Computed values

scandium vanadate (space group #13) by r2SCAN meta-GGA => B0 159 GPa; vs lab value: ScVO4 (zircon, I41/amd): bulk modulus = 178 GPa (300 K, high-pressure powder XRD)
Nb14LiO15 (space group #47) by r2SCAN meta-GGA => B0 235 GPa
ordered Mg0.5Cd0.5Te (space group #122) by r2SCAN+rVV10 => B0 40 GPa
AlW4Zr (space group #129) by r2SCAN meta-GGA => B0 201 GPa
Sr2MgSi2 (space group P4/mbm) by r2SCAN meta-GGA => B0 43 GPa
SnPtLi2 (space group #216) by r2SCAN meta-GGA => B0 88 GPa
Y3LaGe3 (space group #161) by r2SCAN meta-GGA => B0 65 GPa
Ni16Dy6Si7 (space group #225) by DFT (PBEsol) => B0 158 GPa
MgLi2Cl4 (space group #65) by r2SCAN+rVV10 => B0 29 GPa
Sc5Te4Se4 (space group #10) by r2SCAN+rVV10 => B0 35 GPa
NaSnP (space group P63mc) by r2SCAN+rVV10 => B0 36 GPa
ordered Hg0.5Cd0.5Sn0.5Ge0.5As2 (space group #82) by r2SCAN+rVV10 => B0 60 GPa
Nb7S2 (space group #139) by r2SCAN+D4 => B0 109 GPa
Na2Mo3O10 (space group C2/c) by r2SCAN meta-GGA => B0 32 GPa
Mo4MnMg2Ba8LiO24 (space group #139) by r2SCAN+U => B0 123 GPa
ordered Cu2Cd0.5Zn0.5GeO4 (space group #3) by r2SCAN meta-GGA => B0 150 GPa